DFT results

DFT-PBEsol predicts that Pb<sub>2</sub>GeTe<sub>3</sub> [Immm] has a cell volume per atom of 30.8 Å³ per atom.

PET-OMat-S (machine-learned potential) gives Mo<sub>4</sub>GaC<sub>2</sub>P [P-6m2] a Voigt–Reuss–Hill shear modulus of 90.27 GPa, a Young's modulus (Voigt–Reuss–Hill average) of 233.4 GPa, an elastic constant C<sub>11</sub> of 273.3 GPa, an elastic constant C<sub>12</sub> of 108.7 GPa, an elastic constant C<sub>13</sub> of 158.1 GPa and an elastic constant C<sub>33</sub> of 316.9 GPa.

Measurements on SnO2 (P42/mnm) find a volume of 11.91 Å³/atom (diffraction). DFT-r2SCAN gives pyrite-type SnO<sub>2</sub> a cell volume per atom of 11.1 Å³ per atom.

HSE12 predicts that Zr<sub>2</sub>RuGe<sub>2</sub> [P4/mbm] has a cell volume per atom of 17.2 Å³ per atom.